compound	space group	system	theory	remark	result	lab value
W<sub>2</sub>CrFe	Fm-3m, No. 225	-	MACE-MPA-0 (machine-learned potential)	-	lowest Γ-point phonon frequency excluding acoustic modes (imaginary reported as negative) 146.1 1/cm	-
gamma-H<sub>4</sub>NBr	P4/nmm, No. 129	-	LDA	-	lowest Γ-point phonon frequency excluding acoustic modes (imaginary reported as negative) 75.49 1/cm	-
Ta<sub>8</sub>MnMo	P-1, No. 2	at 5 GPa	GGA-PBEsol	-	lowest Γ-point phonon frequency excluding acoustic modes (imaginary reported as negative) 111.9 1/cm	-
LaYV2O8	I-4	-2% biaxial strain in the (100) plane	GGA-PBEsol	-	lowest Γ-point phonon frequency excluding acoustic modes (imaginary reported as negative) 112.1 1/cm; mean electronic dielectric constant ε<sub>∞</sub> 5.108; directionally averaged long-wavelength refractive index 2.260	-
Ca<sub>2</sub>Pd<sub>3</sub>Au	R-3m, No. 166	-	HSE	-	lowest Γ-point phonon frequency excluding acoustic modes (imaginary reported as negative) 46.86 1/cm	-
Zr<sub>2</sub>TaSiC<sub>4</sub>	P3m1, No. 156	+3% biaxial strain in the (11-20) plane	GGA-PBEsol	-	lowest Γ-point phonon frequency excluding acoustic modes (imaginary reported as negative) 48.82 1/cm	-
NaBiHf<sub>2</sub>O<sub>6</sub>	Imm2, No. 44	+2% uniaxial strain along [001]	GGA-PBEsol	-	lowest Γ-point phonon frequency excluding acoustic modes (imaginary reported as negative) -31.08 1/cm	-
BaAg<sub>2</sub>Al	R-3m, No. 166	-	PET-MAD-S 1.6 (machine-learned potential)	-	lowest Γ-point phonon frequency excluding acoustic modes (imaginary reported as negative) 61.02 1/cm	-
Sn<sub>3</sub>Se<sub>4</sub>TeS	Cm, No. 8	-	r2SCAN+rVV10	-	lowest Γ-point phonon frequency excluding acoustic modes (imaginary reported as negative) 57.15 1/cm	-
InAlAsSb	P222<sub>1</sub>, No. 17	-	GGA-PBEsol	-	lowest Γ-point phonon frequency excluding acoustic modes (imaginary reported as negative) 40.43 1/cm	-
Al<sub>2</sub>B<sub>2</sub>N<sub>2</sub>SbAs	Cm, No. 8	-	GGA-PBEsol	-	lowest Γ-point phonon frequency excluding acoustic modes (imaginary reported as negative) 76.08 1/cm	-
InGa<sub>3</sub>AlN<sub>5</sub>	R3m, No. 160	-	r²SCAN	-	lowest Γ-point phonon frequency excluding acoustic modes (imaginary reported as negative) 68.97 1/cm	-
InGa<sub>5</sub>B<sub>2</sub>Sb<sub>8</sub>	R3m, No. 160	-	MACE-MPA-0 (machine-learned potential)	-	lowest Γ-point phonon frequency excluding acoustic modes (imaginary reported as negative) 21.28 1/cm	-
ordered In<sub>0.2</sub>Ga<sub>0.8</sub>As	Imm2, No. 44	-	GGA-PBEsol	-	lowest Γ-point phonon frequency excluding acoustic modes (imaginary reported as negative) 50.53 1/cm; directionally averaged lattice thermal conductivity κ<sub>L</sub> at 300 K 17.60 W/mK; Tr(κ<sub>L</sub>)/3 at 300 K with zero isotopic mass variance 17.73 W/mK	-
ZrNi<sub>2</sub>Sn	P6<sub>3</sub>/mmc, No. 194	-	GGA-PBEsol	-	lowest Γ-point phonon frequency excluding acoustic modes (imaginary reported as negative) 95.23 1/cm; phonon-induced electrical resistivity parallel to the basal plane at 300 K 26.05 uOhm cm; phonon-limited resistivity along the c axis at 300 K 72.49 uOhm cm; λ<sub>e</sub>-ph 0.338; conduction-electron mean free path at 300 K 5.639 nm	-
MnRuNiAl	F-43m, No. 216	+2.25% uniaxial strain along [001], other dimensions held	r²SCAN	-	lowest Γ-point phonon frequency excluding acoustic modes (imaginary reported as negative) 195.7 1/cm	-
BaGaSiF	P4/nmm, No. 129	on the lattice of BaAlSiF	r²SCAN	doubtful: a control may not isolate what it is meant to, or may not be quite as described	lowest Γ-point phonon frequency excluding acoustic modes (imaginary reported as negative) 51.76 1/cm	-
LaSO	I4/mmm, No. 139	-	GGA-PBEsol	-	lowest Γ-point phonon frequency excluding acoustic modes (imaginary reported as negative) 82.54 1/cm; directionally averaged lattice thermal conductivity κ<sub>L</sub> at 300 K 9.308 W/mK; in-plane (⊥ c) lattice thermal conductivity at 300 K 12.03 W/mK; lattice contribution to the c-axis thermal conductivity at 300 K 3.874 W/mK; Tr(κ<sub>L</sub>)/3 at 300 K with zero isotopic mass variance 9.344 W/mK	-
KSeO<sub>2</sub>H	P2<sub>1</sub>/m, No. 11	on the lattice of KSeO2F	HSE	-	lowest Γ-point phonon frequency excluding acoustic modes (imaginary reported as negative) 48.31 1/cm	-
AlN	P4<sub>2</sub>/mnm, No. 136	-1% biaxial strain in the (110) plane	GGA-PBEsol	-	lowest Γ-point phonon frequency excluding acoustic modes (imaginary reported as negative) 138.4 1/cm; directionally averaged lattice thermal conductivity κ<sub>L</sub> at 300 K 223.3 W/mK; in-plane (⊥ c) lattice thermal conductivity at 300 K 193.4 W/mK; lattice contribution to the c-axis thermal conductivity at 300 K 283.0 W/mK; Tr(κ<sub>L</sub>)/3 at 300 K with zero isotopic mass variance 223.5 W/mK	unstrained AlN (P63mc): thermal conductivity = 170 W/(m K) (packaging material), thermal conductivity = 285 W/(m K) (295 K); unstrained AlN (wurtzite, P63mc): thermal conductivity = 260 W/(m K)
wurtzite GaN	-	+6.75% shear strain between [1-100] and [11-20]	r²SCAN	-	lowest Γ-point phonon frequency excluding acoustic modes (imaginary reported as negative) 138.7 1/cm	-
ZrAuCuAl	F-43m	-	SOGGA11	-	lowest Γ-point phonon frequency excluding acoustic modes (imaginary reported as negative) 91.56 1/cm	-
MgSiAsP	I2<sub>1</sub>2<sub>1</sub>2<sub>1</sub>, No. 24	-	GGA-PBEsol	-	lowest Γ-point phonon frequency excluding acoustic modes (imaginary reported as negative) 90.26 1/cm	-
ZnN<sub>2</sub>F<sub>2</sub>	C2/m, No. 12	at 2 GPa	HSE06+D3(BJ)	-	lowest Γ-point phonon frequency excluding acoustic modes (imaginary reported as negative) 72.12 1/cm	-